First-principles data

Task: estimate the GW (G0W0@r²SCAN) result for the cesium calcium cadmium telluride Cs$_2$CaCd$_2$Te$_4$ (C2/m, no. 12).
Answer: theoretical E$_g$ 2.81 eV

Task: estimate the Stillinger-Weber (force field) result for Hg$_2$Cd$_4$SeTe$_5$ (P3m1, no. 156).
Answer: incompressibility 44 GPa

Task: estimate the r²SCAN+D3(BJ)-ATM result for 15R-silicon carbide (P = 20 GPa).
Answer: one-third of the trace of the high-frequency dielectric tensor 6.446, orientationally averaged refractive index in the long-wavelength limit 2.539 and refractive index difference n$_e$ − n$_o$ 0.045
Experimentally, SiC (15-layer polytype, R3m) has a size of the birefringence of 0.0474 (doped, at 584 nm, interference fringes in a prism). Experimentally, SiC (15R, R3m) at ambient pressure has an electronic permittivity of 6.52 (in the basal plane, 300 K) and a refractive index of 2.65 (in the basal plane).

Task: estimate the r2SCAN result for WMoGe2Si2 (Amm2).
Answer: near-Fermi-level density of states (DOS, window half-width ≈ 0.2 eV) 0.095 states/eV per atom, directionally averaged bare plasma frequency 2.344 eV and direction-averaged ρλ 55.02 10⁻¹⁶ Ω m²